First-principles data

## ZrHfO in P3m1, trigonal
DFT (r2SCAN) results
V/N: 15.7 Å^3/atom

## InGeCrF6 in P3, -1.5% uniaxial strain along [11-20]
rVV10 results
volumetric mass density: 3.985 g/cc
avg. NN distance rNN: 2.010 Å
average Poisson strain: 0.759 %

## Sn₂Ge₃SiN₈ in R3m, rhombohedral
DFT-PBEsol results
shear modulus (VRH average): 128.5 GPa
E_Hill: 321.8 GPa
C11: 412.4 GPa
C12: 135.7 GPa
C13: 102.5 GPa

## Ru₂MgCa₂ in Immm, orthorhombic
DFT-PBEsol results
Debye temperature (elastic): 310.0 K

## chromium diarsenide in C2/m, monoclinic, +3% [001] uniaxial strain
DFT (r2SCAN) results
d_max from Cr to its first coordination shell: 2.896 Å
average Poisson strain: -0.593 %

## HfScLaBaO₆ in R3, rhombohedral
HSE06+BSE results
remark: doubtful
binding energy of the first direct exciton: 0.726 eV
energy of the lowest optically active exciton: 5.319 eV
refractive index n at 589 nm with electron-hole interaction: 2.143

## AlGa₂InSb₂As₂ in Cm, monoclinic, -3% [001] uniaxial strain
DFT (r2SCAN) results
remark: without LO-TO splitting
highest-frequency Γ mode without LO–TO splitting: 349 cm-1

## HfZr₂N in Immm, orthorhombic
optB88-vdW results
DOS within ~0.2 eV of EF: 0.582 states/eV per atom
average vF: 3.678 10⁵ m/s

## AlGeO₃ in P3̄1m, trigonal
DFT-PBEsol results
C13: 66.08 GPa
C33: 197.1 GPa
C44: 43.71 GPa
Poisson's ratio (Hill): 0.277
longitudinal sound speed in the polycrystalline material: 7.423 km s⁻¹
shear sound speed (polycrystalline): 4.120 km s⁻¹

## strontium zinc oxide in Cmcm, orthorhombic
DFT-PBEsol results
V/N: 13.6 Å^3/atom
measured: SrZnO2 (Pnma): volume = 13.90 Å³/atom (diffraction)

## PtSnS₄ in P3̄m1, trigonal
PBE0 results
theoretical min. direct gap: 2.919 eV

## MgCd2SeSTe in Cm, +2% biaxial strain in the (001) plane
DFT-PBEsol results
lowest optical-branch frequency at the BZ center (negative for an imaginary mode): 46.66 cm-1

## GaZn2Ge in R3m
PET-OMat-S (machine-learned potential) results
lowest optical-branch frequency at the BZ center (negative for an imaginary mode): 89.36 cm-1

## rock salt germanium carbide in Fm3̄m, cubic
MS-PBEl results
DOS within ~0.2 eV of EF: 0.414 states/eV per atom
average vF: 7.320 10⁵ m/s
relative total energy (R3m phase taken as zero): 884.2 meV per atom

## BiHgSrK in F4̄3m, cubic
DFT-PBEsol results
remark: doubtful
mean clamped-ion dielectric constant: 22.66
long-wavelength refractive index n∞ averaged over polarisation directions: 4.760

## In₂Mg₂Ba in I4/mmm, tetragonal
DFT (LDA) results
V/N: 27.9 Å^3/atom

## Ca₃S₂Se in P3̄m1, trigonal, -1.2% isotropic strain within the (101̄0) plane
DFT (r2SCAN) results
V/N: 23.8 Å^3/atom

## niobium disilicide in Cmcm, orthorhombic
DFT-PBEsol results
V/N: 14.8 Å^3/atom
measured: NbSi2 (P6222): volume = 14.60 Å³/atom (diffraction)

## stannic oxide in Pnma, orthorhombic
DFT-PBEsol results
V/N: 11.7 Å^3/atom
measured: SnO2 (P42/mnm): volume = 11.91 Å³/atom (diffraction)

## AlB2-type vanadium diboride in P6/mmm, hexagonal
DFT (r2SCAN) results
length of lattice vector a: 2.985 Å
length of lattice vector c: 3.013 Å
volumetric mass density: 5.181 g/cc
avg. NN distance rNN: 1.912 Å
measured: a = 2.998, c = 3.057 Å (AlB2 type), density = 5.07 g/cm³ (hexagonal, theoretical (X-ray) density)

## CoInSn4 in P4/mmm, on the lattice of CoAuSn4
DFT (r2SCAN) results
remark: doubtful
DOS within ~0.2 eV of EF: 0.491 states/eV per atom

## Ba4Hf3O10 in I4/mmm, +2.25% shear strain between [100] and [001]
DFT-PBEsol results
lowest optical-branch frequency at the BZ center (negative for an imaginary mode): 50.07 cm-1

## Ba2SnO4 in Fddd
r2SCANh results
V/N: 20.1 Å^3/atom
measured: Ba2SnO4 (I4/mmm): volume = 16.17 Å³/atom (diffraction)

## Sr2IrSnN2 in Pmmm
DFT (r2SCAN) results
volumetric mass density: 7.238 g/cc
avg. NN distance rNN: 2.232 Å
length of lattice vector a: 3.739 Å
b: 4.438 Å
length of lattice vector c: 7.109 Å
average nearest-neighbor distance at the 2-coordinate Sn site: 2.219 Å